{"formula": "La2Cu3Ga", "sg": "Imm2", "xc": "r²SCAN", "formation energy from the elements [eV/atom]": -0.31}
{"formula": "C14H8CuN8", "sg": "Cc", "xc": "r2SCAN+rVV10", "principal EFG component Vzz at the Cu site [×10²¹ V/m²]": -13.8, "electric field gradient asymmetry η at the copper nucleus": 0.62, "modulus of the copper nuclear quadrupole coupling e²Qq/h [MHz]": 73.3, "highest NQR transition frequency for Cu [MHz]": 38.9}
{"formula": "La3Co2Zn3", "sg": "Cmcm", "xc": "r²SCAN", "atomic volume [A^3/atom]": 22.0}
{"formula": "BaCaLa2Ir", "sg": "P4/mmm", "xc": "r²SCAN", "abs. cross section per particle volume (small sphere in water, 400–700 nm) [μm²/μm³]": 25, "abs. cross section per particle volume (small sphere in water, 700–1350 nm) [μm²/μm³]": 7.2}
{"formula": "Rh2VGa", "sg": "Pmmn", "xc": "r²SCAN", "formation energy from the elements [eV/atom]": -0.57}
{"formula": "Ba2Mg3In5", "sg": "Ibam", "xc": "r²SCAN", "Bader volume averaged over Ba sites [Å^3]": 30.6, "Bader volume averaged over Mg sites [Å^3]": 10.3, "Bader volume averaged over In sites [Å^3]": 41.0}
{"formula": "SrAu2Te2", "sg": "P-3m1", "xc": "r2SCAN+rVV10", "formation energy from the elements [eV/atom]": -0.73}
{"formula": "CePu4Co3", "sg": "P4/mbm", "xc": "r²SCAN", "saturation magnetization [T]": 0.023, "spin polarization at EF [%]": -23}
{"formula": "MgCo4In", "sg": "F-43m", "xc": "r²SCAN", "lightness (L*)": 84, "color coordinate a*": 1, "CIELAB b* (+ yellow, − blue)": 8, "C*": 8}
{"formula": "MgPd6Sn", "sg": "P4/mmm", "xc": "r²SCAN", "density of states at the Fermi level [per eV per atom]": 0.73}
{"formula": "strontium cobaltate", "sg": "R-3m", "xc": "r²SCAN", "Curie temperature (Tc) [K]": 965, "mean-field transition temperature TMF [K]": 1690, "paramagnetic Curie temperature θp [K]": 1690, "energy span of the magnon dispersion [meV]": 725, "measured": "SrCoO3 (Pm-3m): Curie temperature = 305 K (roughly, on a single crystal)"}
{"formula": "KCe(CO3)(PO4)", "sg": "P21", "xc": "r²SCAN", "principal EFG component Vzz at the C site [×10²¹ V/m²]": 2.84, "electric field gradient asymmetry η at the carbon nucleus": 0.49, "principal EFG component Vzz at the P site [×10²¹ V/m²]": -0.84, "electric field gradient asymmetry η at the phosphorus nucleus": 0.29}
{"formula": "C12H10Br2O6", "sg": "P2_1/c", "xc": "r2SCAN+rVV10", "electron m* (∥ c) [m₀]": 3.4, "electron effective mass me* along the b direction [m₀]": 7.2}
{"formula": "Ba2RhPt3In4", "sg": "P-4m2", "xc": "r²SCAN", "density of states at the Fermi level [per eV per atom]": 0.53}
{"formula": "NiPdGe", "sg": "P-62m", "xc": "r²SCAN", "principal EFG component Vzz at the Ni site [×10²¹ V/m²]": -1.24, "electric field gradient asymmetry η at the nickel nucleus": 0.27, "modulus of the nickel nuclear quadrupole coupling e²Qq/h [MHz]": 4.84, "highest NQR transition frequency for Ni [MHz]": 2.45, "principal EFG component Vzz at the Pd site [×10²¹ V/m²]": -2.99, "electric field gradient asymmetry η at the palladium nucleus": 0.83}
{"formula": "Ag5TeSe6", "sg": "C2/m", "xc": "r²SCAN", "total DOS at the Fermi energy calculated with SOC [per eV per atom]": 0.52}